At the PBE level, GeSi2 [#8] (+1.6% uniaxial strain along [010]) (remark: doubtful: the gap is so narrow that the bands may be inverted) shows a conduction-band effective mass of 0.25 m0.
According to PBEsol, Li8GeO6 [#148] has a conduction-band effective mass of 0.65 m0.
At the GFN1-xTB (tight binding) level, GeSi7C8 [#156] (+2% uniaxial strain along [0001], other dimensions held) shows a conduction-band effective mass of 0.60 m0.
According to rev-vdW-DF2, Ga3AlB2N6 [#8] has a conduction-band effective mass of 0.36 m0.
At the r²SCAN level, SrPbBi4O8 [#38] shows a conduction-band effective mass of 0.55 m0.
According to PBEsol, MgCd5Se3Te3 [P3m1] (-0.5% uniaxial strain along [0001]) has a conduction-band effective mass of 0.06 m0.
At the PBEsol level, HgZn7Se4S4 [Pm] (+2% biaxial strain in the (001) plane, other dimensions held) shows a conduction-band effective mass of 0.10 m0.
At the PBEsol level, GaSc3N4 [#12] shows a conduction-band effective mass of 0.32 m0.
According to LDA, chromium trioxide (CrO3) [#40] (+2% uniaxial strain along [100]) (remark: doubtful) has a conduction-band effective mass of 4.83 m0.
At the PBEsol level, InAlO3 [#8] shows a conduction-band effective mass of 0.26 m0.
According to AM05, SnSi4C5 [I-4] (remark: doubtful) has a conduction-band effective mass of 0.31 m0.
According to PBE+D4, GaAlAs2 [P3m1] has a conduction-band effective mass of 0.05 m0.
According to PBE, Sc3Ga2AlN6 [#8] has a conduction-band effective mass of 0.32 m0.
According to PW91, CsInOS [#25] has a conduction-band effective mass of 0.29 m0.
According to LDA, titanium orthosilicate (TiSiO4) [#65] has a conduction-band effective mass of 0.83 m0.
At the RPBE level, an ultrathin sheet of Sn2SSe3 (remark: doubtful) shows a conduction-band effective mass of 0.33 m0.
According to PBEsol, zinc selenide (ZnSe) (+2.4% uniaxial strain along [110]) has a conduction-band effective mass of 0.09 m0. Measurements on unstrained ZnSe (F-43m) find an electron mass of 0.13 m_e.
According to PBE+D3(BJ), TiSn2S4Se2 [P-3m1] (+1.6% biaxial strain in the (0001) plane) (remark: doubtful: the gap is so narrow that the bands may be inverted) has a conduction-band effective mass of 0.46 m0.
At the PBEsol level, lanthanum lutetium oxide (LaLuO3) [#11] (+1% biaxial strain in the (001) plane) (remark: doubtful) shows a conduction-band effective mass of 1.41 m0.
At the LDA level, InGa3O6 [#146] (-1.5% biaxial strain in the (0001) plane) shows a conduction-band effective mass of 0.23 m0.
According to LDA, h-boron nitride [#194] has a conduction-band effective mass of 0.51 m0.
At the RPBE level, Li2Be2CSe [P4mm] shows a conduction-band effective mass of 0.73 m0.
At the PBE level, Al2PAs [#160] shows a conduction-band effective mass of 0.33 m0.
According to GLLB-SC, InGa3P4 [Cm] (+3.6% biaxial strain in the (100) plane) has a conduction-band effective mass of 0.15 m0.
At the rev-vdW-DF2 level, W4S7Se [#156] (-3% uniaxial strain along [11-20], other dimensions held) (remark: doubtful) shows a conduction-band effective mass of 0.53 m0.
According to rev-vdW-DF2, PbCdCl4 [#10] has a conduction-band effective mass of 0.69 m0.
According to LDA, KScAg4O4 [#119] has a conduction-band effective mass of 0.33 m0.
At the mBJ level, Hg2B2O5 [#2] (on the lattice of Cd2B2O5) shows a conduction-band effective mass of 0.60 m0.
At the rev-vdW-DF2 level, an ultrathin sheet of WMoO6 shows a conduction-band effective mass of 0.48 m0.
At the PBE level, Pb2ZrSnO6 [#25] (-0.5% biaxial strain in the (001) plane) shows a conduction-band effective mass of 0.48 m0.
At the r²SCAN level, potassium hexafluorogermanate (K2GeF6) [#164] shows a conduction-band effective mass of 0.69 m0.
According to PBEsol, CdZnS2 [#160] has a conduction-band effective mass of 0.14 m0.